First-principles data

lithium aluminum telluride Li8Al4Te (space group R-3m, rhombohedral); DFT-PBE; ρ: 2.18 g cm⁻³; energy above the convex hull of competing phases: 55 meV atom⁻¹; cohesive energy of the solid: 2.57 eV/atom; DOS(EF): 0.16 per eV per atom
SrCaSiO4 (space group Pnma, orthorhombic); DFT-r2SCAN; volume: 13.8 Å^3/atom; vs measured: SrCaSiO4 (Pna21): volume 13.21 Å³/atom (diffraction)
thallium telluride Tl2Te3 (space group C2/c, monoclinic); DD-r²SCANH with spin-orbit coupling; theoretical bandgap energy: 0.69 eV; vs measured: band gap 0.7 eV
La2O2NF (space group P-1, triclinic); DFT-r2SCAN; ρ: 5.64 g cm⁻³; cohesive energy of the solid: 6.39 eV/atom
LaNi2H7 (space group Amm2); DFT-PBEsol; net magnetization: 0.00 μB per atom
iron cobalt beryllium silicide Fe2CoBeSi2 (space group I4/mmm, tetragonal); DFT-r2SCAN; volume: 9.7 Å^3/atom
rubidium molybdenum oxide RbMo2O6 (space group Cmmm, orthorhombic); DFT-r2SCAN; volume: 14.5 Å^3/atom
La(CN2)Cl (space group P21/m, monoclinic); DFT-HSE06; theoretical bandgap energy: 4.66 eV